Calculated properties

Crystal, Symmetry, System, experiment, Functional, Remark, CBM depth below vacuum [eV]
AsO2, Pnma, "sheet, 1 layer", -, HSE06+D3, -, 4.37
Rb2LiRhBr6(10-10) surface, P-3m1, slab thickness = 6.3 Å, -, hybrid DFT (HSE06), -, 3.22
SnSe, -, "(110) film, about 8 Å thick", -, LAK, -, 3.61
InGa4Sb5(010) surface, Imm2, slab thickness = 10.9 Å, -, hybrid DFT (HSE06), -, 3.73
InAlAsSb(100) surface, Pmn21, slab thickness = 19.5 Å, -, HSE12, -, 3.63
GeBi2Se4, R3m, "sheet, 1 layer", -, TASK, doubtful, 4.18
Na2US3(010) surface, C2/m, slab thickness = 5.9 Å, -, DFT-PBEsol, -, 3.33
ZrI2, -, 2D slab, -, HISS, -, 3.69
Li2AcBS4(100) surface, I-42m, slab thickness = 15.8 Å, -, r²SCAN+D3(BJ)-ATM, -, 3.99
GeSe, R-3m, "2D slab, 3 monolayers", GeSe (Pnma): electron affinity 4.27 eV (ionisation energy less the band gap), hybrid DFT (HSE06), doubtful, 3.34
CdInAsS, R3m, "(11-20) surface, 10.6 Å film", -, DFT (r2SCAN), -, 4.14
Ba2MgSO6(110) surface, Fm-3m, slab thickness = 8.2 Å, -, HSE06@PBE, -, 3.33
BaAgBiSe3(010) surface, P21/m, slab thickness = 4.3 Å, -, HISS, -, 2.80
hexagonal Gd2O3, P-3m1, "(11-20) surface, 7.4 Å film", Gd2O3 (Ia-3): electron affinity 2.5 eV, HISS, -, 1.17
YbAl2Si2(11-20) surface, P-3m1, slab thickness = 4.1 Å, -, MS-PBEl, 4f levels left out, 3.70
NaAg2TlSe2, P-3m1, "(11-20) surface, 6.7 Å film", -, WC, -, 4.08
LiTl2TiCl6(10-10) surface, R-3, slab thickness = 8.0 Å, -, DFT (r2SCAN), doubtful: the smearing may have much effect on the result, 4.54
SiGe(010) surface, Cm, "hydrogen-terminated film, 7.9 Å thick", -, WC, -, 3.29
Ga2SeTe2(010) surface, Cc, slab thickness = 14.0 Å, -, HISS, -, 4.13
SnSi2Ge3(010) surface, Cmc21, "hydrogen-terminated film, 10.5 Å thick", -, hybrid DFT (HSE06), -, 3.47
InLiI4O12, -, "substitutional titanium on the iodine site (site 2 of 2) in a sheet, 1-in-8 replacement", -, DFT (r2SCAN), doubtful, 5.44
Bi2Se2Te, -, "S incorporated on the Se sublattice (SSe) (3-fold site) in a sheet, 12.5% S-doped", -, r²SCAN+D4, doubtful, 4.39
Ga2PAs, -, "thin film exposing the (110) face, ca. 10 Å thick", -, hybrid DFT (HSE06), -, 4.00
InGa3Al2P6, C2, "(100) surface, 5.9 Å film", -, DFT (r2SCAN), -, 4.95